DFT results

[PET-OMat-S (machine-learned potential)] Fe3CoNi8 [Pmmm, No. 47]: modulus of rigidity (Hill average) = 95.32 GPa, E_Hill = 240.8 GPa
[r²SCAN] AuAg9In2 [Cmmm, No. 65], uniaxially strained by +1.6% along [100]: longest In–X distance (X = first-shell neighbor) = 2.996 Å, mean strain normal to the load axis = -0.539 %
[rev-vdW-DF2] GaAl2N3 [Cm, No. 8], -0.5% isotropic strain within the (001) plane: calculated minimum direct band gap = 3.137 eV [experimental value: GaAl2N3 (alloy, P63mc): band gap = 4.87 eV (film, optical transmittance and reflectance)]
[r²SCAN] ZrGeO4 [Pmn21]: longest Zr–X distance (X = first-shell neighbor) = 2.143 Å